Simulation summary

LaLu3O9Y2 (Cm, No. 8) / HSE06 / calculated smallest direct gap: 5.552 eV
YLuAl2O6 (P-3m1), +2% uniaxial strain along [1-100] / DD-r²SCANH / calculated smallest direct gap: 6.849 eV
C10H8Br2F2N2Pd (P-1, No. 2), at a pressure of 1 GPa / rev-vdW-DF2 / calculated smallest direct gap: 2.271 eV
AlLaO3 (P3m1, No. 156) / r2SCAN / calculated smallest direct gap: 3.320 eV [measured: AlLaO3 (R-3c): band gap 5.6 eV (single crystal, optical measurement)]
Cu2FrInS2 (C2/m, No. 12) / HSE06 / calculated smallest direct gap: 0.787 eV
ullmannite-type BiIrSe, +0.8% [111] uniaxial strain / r2SCAN / calculated smallest direct gap: 1.212 eV
AuF5Mg (P-1, No. 2) / HSE06 / calculated smallest direct gap: 4.482 eV
Cs2LiRhF6 (P-3m1) / r2SCAN / calculated smallest direct gap: 2.819 eV
GeSi3 (P-4m2) / LDA / calculated smallest direct gap: 0.542 eV
pre-perovskite O3PbTi, at a pressure of 10 GPa / HSE06 / calculated smallest direct gap: 3.038 eV
wurtzite InP (P63mc) / r2SCAN / calculated smallest direct gap: 1.107 eV [measured: InP (P63mc): band gap 1.42 eV (nanostructure, 300 K, photoluminescence)]
InGa4Al2N7 (R3m) / PBEsol / calculated smallest direct gap: 0.970 eV